Simulation summary

Measurements on PtGe (Pnma) find a formation enthalpy of -91 kJ/mol (by direct synthesis calorimetry). When MnP-type PtGe is calculated with DFT-r2SCAN, the ΔEf is -0.47 eV/atom.
We ran DFT-r2SCAN on monoclinic Sn13O10F6 (C2/c) and found that its ΔEf is -1.64 eV/atom.
When the (001) surface of orthorhombic YRhGe2 (Immm) is calculated with DFT-r2SCAN, the work function is 2.79 eV.
We ran DFT-r2SCAN on the (10-17) surface of Tb5Se4 (R-3m) and found that its work function is 2.95 eV.
When HfW (Cmmm) is calculated with DFT-r2SCAN, the bulk modulus K is 187 GPa.
When tetragonal Zr4PdGa (P4/mcc) is calculated with DFT-r2SCAN, the ρ is 7.37 g/cm3, the energy relative to competing phases is 17 meV per atom, the E_coh per atom is 5.44 eV/atom and the density of states at the Fermi level is 0.73 per eV per atom.
Experiment gives Bi2O3 (P21/c) a band gap of 2.8 eV (approximate). Experiment gives Bi2O3 (bismite, P21/c) a density of 9 g/cm³. Experiment gives Bi2O3 (β, tetragonal, P-421c) a band gap of 2.58 eV. We ran r2SCANh on ε-Bi2O3 (Pccn) and found that its computed smallest direct gap is 3.29 eV, its computed band gap with SOC is 3.20 eV, its ρ is 8.52 g/cm3 and its energy relative to competing phases is -46 meV per atom.
When PbZrO4 (P2/c) is calculated with r2SCAN+rVV10, the V/N is 13.0 Å^3/atom.